First-principles data

Q: What does MS2 give for CoPt2NiSi4 in #6 (at a pressure of 3 GPa)?
A: The electronic DOS in a window of about ±0.2 eV centered on the Fermi energy is 0.281 states/eV per atom.

Q: What does GGA-PBE give for Ca3Mg in #225?
A: The unit-cell parameter a is 8.313 Å, the mass density is 1.671 g cm⁻³ and the nearest-neighbor distance averaged over all atoms is 3.600 Å.

Q: What does revPBE give for a nanosheet of bismuth chloride (+1.6% in-plane uniaxial strain perpendicular to the shortest lattice vector, other dimensions fixed)?
A: The electron affinity (EA) is 4.34 eV.

Task: estimate the PBE+D3(BJ) result for InAu3O2 in R-3m (remark: doubtful).
Answer: electronic DOS in a window of about ±0.2 eV centered on the Fermi energy 0.036 states/eV per atom

Q: What does GW (G0W0 from PBE) give for GeSi5 in #119?
A: The calculated band-gap energy is 1.06 eV.

Task: estimate the SevenNet-l3i5 (machine-learned potential) result for SnZnO2 in #115.
Answer: cell volume per atom 15.5 A^3/atom

Q: What does vdW-DF-cx give for Rb3Bi2 in C2/c?
A: The calculated band-gap energy is 0.00 eV.

Q: What does r²SCAN give for ordered W0.75Mo0.25Se0.5Te1.5 in #6 (remark: doubtful: it includes the strain energy of another functional's geometry)?
A: The heat of formation is -0.24 eV/atom.

Q: What does LAK give for CaF2-type cobalt disilicide (at a pressure of 6 GPa)?
A: The cell volume per atom is 12.3 A^3/atom.
When CoSi2 (Fm-3m) at ambient pressure is measured, the volume is 12.87 Å³/atom (diffraction).

Task: estimate the r²SCAN result for Ti2IrNiSi2 in #31 (+3% equibiaxial strain in (100)).
Answer: electronic DOS in a window of about ±0.4 eV centered on the Fermi energy 0.621 states/eV per atom, ΔE vs. the undeformed cell 21.79 meV atom⁻¹ and mean in-plane normal stress in the tension-positive convention 8.069 GPa

Q: What does GGA-PBE give for ordered Ga0.8Al0.2Sb in #160?
A: The calculated band-gap energy is 0.00 eV.
Measurements on Ga0.8Al0.2Sb (alloy, F-43m) find a band gap of 0.94 eV (300 K, cast ingot, p-type 8.6e17 to 2.8e18 cm-3, optical).

Q: What does MS2 give for a sheet of In6Se5S (-1% biaxial strain in its plane)?
A: The electron affinity (EA) is 4.14 eV.